Simulation summary

HgMg3S2Te2 in P3m1 | PET-OMat-S (machine-learned potential) | softest optical mode frequency at q = 0 (negative if unstable): 15.33 cm-1
GeSi7C8 in R3m, -0.8% biaxial strain in the (0001) plane | r2SCAN+rVV10 | calculated energy band gap: 1.62 eV
Cu3 Li1 O2 in #166 | LDA | second-order elastic constant C33: 127.3 GPa | second-order elastic constant C44: 4.79 GPa | polycrystalline Poisson's ratio ν (Hill average): 0.478 | longitudinal wave velocity of the polycrystalline aggregate: 4.780 km s⁻¹ | v_t (polycrystal): 0.988 km s⁻¹ | elastic Debye temperature θ_D: 147.5 K
SbGaP2 in P3m1 | HSE06 | calculated energy band gap: 0.00 eV
Mo1 O12 W3 in #75, +1% [001] uniaxial strain | PBEsol | volume per atom: 13.6 A^3/atom
titanium(IV) oxide(B) in #12, P = 4 GPa | PBE | calculated energy band gap: 2.82 eV; vs observed: TiO2 (TiO2 (B), C2/m): band gap = 3.0 eV (n-type)
TiSn2S3Se3, sheet, -1% uniaxial strain along a shortest lattice vector | SCAN (remark: doubtful) | valence band maximum below the vacuum level: 6.34 eV
Pt2 S2 Se1 Te1 in #8 | LDA | minimum distance from Te to its nearest neighbors: 2.629 Å | distance from tellurium to the furthest atom in its first coordination sphere: 2.641 Å
Ge2 Mg3 N6 Si1 in #157, P31m ordered phase, 33% dissimilar pairs | PBE0 | calculated energy band gap: 2.51 eV
Ge1 Mg1 Ni2 in #225 | PBEsol | formation energy: -0.31 eV per atom
α-stannous selenide | rVV10 | volume per atom: 28.8 A^3/atom; vs observed: SnSe (Fm-3m): volume = 27.27 Å³/atom (diffraction)
Mo1 Os1 Ta2 in #225 | PBEsol | DOS within ~0.2 eV of E_F: 0.281 states/eV per atom | Fermi-surface average of v_F: 5.254 10⁵ m/s
SnGe in R-3m, +3% biaxial strain in the (0001) plane | PBE | DOS within ~0.2 eV of E_F: 0.189 states/eV per atom | Fermi-surface average of v_F: 4.796 10⁵ m/s
LuAlO₃ (lutetium orthoaluminate) in #161, +0.8% isotropic strain within the (0001) plane | PBEsol | unit-cell edge length a: 5.261 Å | cell length c: 12.66 Å | ρ_calc: 8.207 g cm⁻³ | mean nearest-neighbour (NN) spacing: 1.948 Å | minimum distance from Lu to its nearest neighbors: 2.195 Å | out-of-plane strain normal to (0001): -0.678 %; vs observed: unstrained LuAlO3 (perovskite, Pnma): density = 8.3 g/cm³ (single crystal, Ce-activated)
B2 caesium chloride, +0.5% isotropic strain within the (001) plane | LDA | static k value: 7.4; vs observed: unstrained CsCl (CsCl structure, Pm-3m): static permittivity = 6.89 (200 K)
As1 Bi1 In2 in #115, lattice parameters set to In₂AsSb values | PBEsol | DOS within ~0.2 eV of E_F: 0.395 states/eV per atom | Fermi-surface average of v_F: 10.06 10⁵ m/s
Mo4 S3 Te5 in #8 | r2SCAN+rVV10 (remark: doubtful: the gap is so narrow that the bands may be inverted) | CBM effective mass: 0.61 mₑ
AlP (aluminum monophosphide) in #166 | PBE (remark: doubtful) | m_h* (harmonic average over directions): 0.317 mₑ
rhombohedral dibismuth triselenide in #166 | PET-OMat-S+D3(BJ) (machine-learned potential) | volume per atom: 28.3 A^3/atom; vs observed: volume = 28.38 Å³/atom (diffraction)
In3GaSe4 in P3m1 | PBE+D3(BJ) | calculated energy band gap: 0.36 eV
Al1 Cu1 Ru1 in #156, P = 9 GPa | r2SCAN | softest optical mode frequency at q = 0 (negative if unstable): 111.7 cm-1
HfGeO₄ (hafnium germanate) in #115, lattice parameters set to HfTiO₄ values | GW (G0W0 from PBE) | calculated E_g (direct): 1.814 eV
S3 Se1 Te1 Zn5 in #160, -1.2% isotropic strain within the (0001) plane | MACE-MPA-0 (machine-learned potential) | volume per atom: 22.3 A^3/atom
Cd3ZnTe2Se2 in Cmm2, +1% biaxial strain in the (010) plane | Stillinger-Weber (force field) | total energy per atom referenced to zero strain: 1.707 meV per atom | average in-plane stress (σ_xx + σ_yy)/2 (tensile > 0): 0.931 GPa
3C-SiC in F-43m | PBE0@PBE | calculated energy band gap: 2.88 eV; vs observed: band gap = 2.2 eV (β (cubic, diamond-type))
K₃SbS₄ (potassium tetrathioantimonate) in #217 | r2SCAN | ρ_calc: 2.622 g cm⁻³ | mean nearest-neighbour (NN) spacing: 2.662 Å | unit-cell edge length a: 7.748 Å | ⟨d⟩ from the K site to its 4 NNs: 3.166 Å
In₂Si₂O₇ (indium pyrosilicate) in #12, -2.4% [100] uniaxial strain | HSE06@PBE | calculated E_g (direct): 4.707 eV
As2 Eu1 In2 in #194, +2% [11̄00] uniaxial strain | r2SCAN | magnetic moment per atom: 1.40 μ_B/atom; vs observed: unstrained As2 Eu1 In2 (hexagonal, P63/mmc): saturation moment per atom = 1.4 μB (single crystal, in a saturating field, 5 K, SQUID magnetisation)
Sn2SeTe in R-3m, on the lattice of Ge2SeTe | PBE | mean nearest-neighbour (NN) spacing: 2.885 Å | ⟨d⟩ from the Sn site to its 6 NNs: 2.921 Å
N4 Sc1 Ti3 in #221, lattice parameters set to ScIn₃N₄ values | PBE | B_0: 75 GPa
Na2Mg2NiGa in Fmmm | PBE | formation energy: 0.09 eV per atom
C1 Ge1 O1 Sn1 in #160 | PBEsol | calculated E_g (direct): 1.557 eV